PET-OMat-S (machine-learned potential) predicts that Ni3CoHf2Si4 (P-4m2) has an elastic constant C44 of 93.53 GPa and a Poisson's ratio (Hill average) of 0.316.
SevenNet-0 (machine-learned potential) gives O substituting for S (site 2 of 2) in BaHf4S8 (R-3m) (1 in 16) a substitution energy of -2.47 eV.
rev-vdW-DF2 gives the (110) surface of SnHg3Se4 (Pmn21) (11.4 Å film) an ionization potential of 4.72 eV.
r2SCAN meta-GGA predicts that Cu3Pd (P63/mmc) has a lattice constant a of 5.205 Å and a lattice constant c of 4.222 Å.
HSE06 hybrid DFT gives BaSiSe3 (C2/m) a calculated widest gap near the Fermi level of 3.065 eV and a calculated gap between filled and empty levels of 3.065 eV.
HSE06 hybrid DFT gives Ba2LuScAu2Te6 (C2/m) a calculated band gap of 0.93 eV.
r2SCAN+D3(BJ) predicts that a sheet of V2MgO2F8 (C2/m) (2-layer-thick film) has an electron affinity of 6.42 eV.
SevenNet-l3i5 (machine-learned potential) gives AlNi2B2 (P2/m) a volume of 9.5 Å³ per atom.
When ZnSiP2 (chalcopyrite, I-42d) is measured, the band gap is 2.1 eV (earlier experiments on single crystals). HSE06 hybrid DFT gives Si-site W in chalcopyrite ZnSiP2 (I-42d) (1 out of 8) a calculated widest gap near the Fermi level of 0.708 eV, a calculated gap between filled and empty levels of 0.708 eV, a net spin moment of the cell of 2 μB and a largest spin moment on one atom of 1.317 μB.
HSE06 hybrid DFT gives Ru-site Cu in Ru2CaBa3O9 (P-3m1) (doped with 16.7% copper) (remark: doubtful: the cells may be in different spin or electronic states, so their differences needn't come from the stated change) a density of states within about 0.4 eV of the Fermi level of 0.089 states/eV per atom.
DFT (PBEsol) predicts that a (10-10) film of MgScCu2 (about 11 Å thick (on the ordered crystal's own axes), with Au for the outermost Cu) has a density of states within about 0.2 eV of the Fermi level of 0.721 states/eV per atom.
DFT (PBEsol) gives Sr3CaAu2Zn6 (Pm) a density of states within about 0.4 eV of the Fermi level of 0.584 states/eV per atom.
DFT (PBEsol) gives a neutral Mn antisite on the Ga site in Ga2CoMn (I4/mmm) (32-atom host supercell) a density of states within about 0.4 eV of the Fermi level of 0.735 states/eV per atom, a spin polarisation near the Fermi level of 2.23 %, a net spin moment of the cell of 3.709 μB and a largest spin moment on one atom of 2.722 μB.
DFT (PBEsol) gives a neutral Ga antisite on the Si site in Ga2Ta5Si (Fmmm) (32-atom host supercell) (remark: doubtful: it relaxed to a cell whose proportions differ from the given one's by over 8%) a density of states within about 0.4 eV of the Fermi level of 0.449 states/eV per atom.
DFT (PBEsol) predicts that a neutral Mo vacancy (3-fold site) in Ta3Mo3Al2C4 (P-3m1) (48-atom cell) has a density of states within about 0.4 eV of the Fermi level of 0.414 states/eV per atom.
HSE06 hybrid DFT gives a neutral Pt antisite on the Mg site in CuPtScMg (F-43m) (32-atom simulation cell, with respect to the elemental phases) (remark: doubtful: it includes the strain energy of another functional's geometry) a defect formation energy of -0.21 eV.
DFT (PBEsol) predicts that Al7GaP3As5 (Pm) has a calculated widest gap near the Fermi level of 1.284 eV and a calculated gap between filled and empty levels of 1.284 eV.
r2SCAN meta-GGA predicts that N-site P in InZr2N (P21/m) (1 out of 8) has a lattice constant a of 3.301 Å, a lattice constant b of 4.707 Å, a lattice constant c of 9.270 Å, a mean distance from the doped site to its 6 nearest neighbours of 2.466 Å and a change in volume per atom of 2.790 %.
r2SCAN meta-GGA gives B substituting for Ge in half-Heusler ZrNiGe (F-43m) (1 in 8) a substitution energy of 3.04 eV.
DFT-LDA predicts that the Cu2CoSc3(101) surface (P4/mmm) (film 9.0 angstroms in thickness) (remark: doubtful: it includes the strain energy of another functional's geometry) has a surface energy of 1.81 J/m².
DFT (PBEsol) gives Sn3Si2CGe4 (C2) an energy of mixing from Si5CGe4 and Sn5CGe4 in the I-4 structure of 6.300 meV/atom.
r2SCAN+D3(BJ) gives MgSbSe3 (R-3) a volume of 26.4 Å³ per atom.
DFT (PBEsol) predicts that the Ta2Hf2C3(001) surface (C2/m) (film 10.6 angstroms in thickness) has a work function of 3.95 eV.
LAK predicts that I substituting for Cl (site 1 of 2) in Cs2NiBrCl5 (I4mm) (20% I) (remark: doubtful) has a reflectance at 589 nm of 11.68 %, a refractive index at 589 nm of 1.573 and an extinction coefficient at 589 nm of 0.710.
LAK predicts that O-site Ge in cinnabar-type HgO (1 out of 12) (remark: doubtful: it includes the strain energy of another functional's geometry) has a substitution energy of 2.69 eV.
As measured, NiAl (Pm-3m) has a volume of 11.96 Å³/atom (diffraction). DFT (PBEsol) predicts that B2 NiAl (Pm-3m) has a volume of 11.7 Å³ per atom.
DFT (PBEsol) gives the (11-20) surface of Mg2Cd2S3Te (P3m1) (4.2 Å film) an ionization potential of 6.04 eV.
TASK gives a sheet of Ca2HgBr6 (C2/m) (3 layers) a calculated smallest direct gap of 3.023 eV.
r2SCAN meta-GGA gives Ir7CoFe4 (Cmmm) (remark: not the ground state) a density of 16.84 g/cm³, a mean distance to the nearest neighbour of 2.627 Å, a lattice constant a of 5.351 Å, a lattice constant b of 15.94 Å, a lattice constant c of 3.765 Å and a mean distance from Fe to its 12 nearest neighbours of 2.654 Å.
r2SCAN+SOC predicts that the Pt5Ru(101) surface (P4/mmm) (film 8.0 angstroms in thickness) has a surface energy of 2.14 J/m².
SOGGA gives the (11-20) surface of Y2SnC (R-3m) (7.2 Å film) (remark: doubtful: it includes the strain energy of another functional's geometry) a surface energy of 1.31 J/m².
DFT (PBEsol) gives a neutral Mg self-interstitial in D019 YMg3 (24-atom supercell, Mg-rich conditions) a defect formation energy of 1.45 eV.